As measured, GeO2 (rutile, P42/mnm) has a band gap of 4.68 eV (10 K, optical absorption). According to HSE06, GeO$_{2}$ (Pnma, #62) has a calculated smallest direct band-gap energy E$_{g}$,dir of 4.48 eV.
According to HSE06, BeMg$_{2}$Te$_{3}$ (Cmc2$_{1}$, #36) has a calculated smallest direct band-gap energy E$_{g}$,dir of 3.55 eV.
At the HSE06 level, Si$_{2}$BC$_{2}$P (Cmc2$_{1}$, #36) shows a calculated smallest direct band-gap energy E$_{g}$,dir of 2.43 eV.
According to HSE06, TiSc$_{2}$O$_{5}$ (C2/c, #15) has a calculated smallest direct band-gap energy E$_{g}$,dir of 4.81 eV.
At the HSE06 level, Na4Mg2Sn6B9N9Se16 (P3m1) shows a calculated smallest direct band-gap energy E$_{g}$,dir of 1.08 eV.
At the HSE06 level, Cs$_{5}$As$_{3}$O$_{10}$ (P2$_{1}$2$_{1}$2$_{1}$, #19) shows a calculated smallest direct band-gap energy E$_{g}$,dir of 5.33 eV.
At the HSE06 level, Ga$_{5}$In$_{7}$O$_{18}$ (P-62m, #189) shows a calculated smallest direct band-gap energy E$_{g}$,dir of 3.22 eV and a calculated band gap including spin-orbit coupling of 3.10 eV.
According to HSE06, infinite-layer CuCaO$_{2}$ has a calculated smallest direct band-gap energy E$_{g}$,dir of 3.08 eV, a ρ$_{calc}$ of 4.79 g/cm3 and a formation energy ΔE$_{cp}$ relative to the most competing phases of 15 meV/atom.
At the HSE06 level, MnSe$_{2}$O$_{6}$ (P2$_{1}$/c, #14) shows a calculated smallest direct band-gap energy E$_{g}$,dir of 3.49 eV, a ρ$_{calc}$ of 4.04 g/cm3 and a formation energy ΔE$_{cp}$ relative to the most competing phases of -45 meV/atom.
When ZnCu2GeS4 (I-4) is measured, the band gap is 2.07 eV (300 K, optical transmission). When ZnCu2GeS4 (orthorhombic wurtz-stannite, Pmn21) is measured, the density is 4.35 g/cm³ (calculated from X-ray cell). At the r²SCANh level, kesterite ZnCu$_{2}$GeS$_{4}$ (I-4, #82) shows a calculated smallest direct band-gap energy E$_{g}$,dir of 1.82 eV, a ρ$_{calc}$ of 4.41 g/cm3 and a formation energy ΔE$_{cp}$ relative to the most competing phases of -16 meV/atom.
According to HSE06+D3, InPbF$_{7}$ (Pmmn, #59) has a calculated smallest direct band-gap energy E$_{g}$,dir of 4.77 eV, a calculated band gap including spin-orbit coupling of 4.76 eV, a ρ$_{calc}$ of 4.02 g/cm3 and a formation energy ΔE$_{cp}$ relative to the most competing phases of 69 meV/atom.
According to r²SCAN, Cu3MoAsSe3 (Imm2) has a calculated smallest direct band-gap energy E$_{g}$,dir of 0.48 eV.
At the HSE06 level, Ta$_{7}$Y$_{3}$O$_{22}$ (P-31c, #163) shows a calculated smallest direct band-gap energy E$_{g}$,dir of 5.53 eV, a ρ$_{calc}$ of 7.53 g/cm3 and a formation energy ΔE$_{cp}$ relative to the most competing phases of 3 meV/atom.
According to r²SCAN, PaBiK$_{2}$O$_{6}$ (P4/mmm, #123) has a calculated smallest direct band-gap energy E$_{g}$,dir of 0.97 eV.
At the HSE06 level, CuGaSi2As4 (I-42m) shows a calculated smallest direct band-gap energy E$_{g}$,dir of 0.78 eV and a calculated band gap including spin-orbit coupling of 0.51 eV.
At the HSE06 level, MgBa$_{2}$Ge$_{2}$O$_{7}$ (P-42$_{1}$m, #113) shows a calculated smallest direct band-gap energy E$_{g}$,dir of 5.69 eV.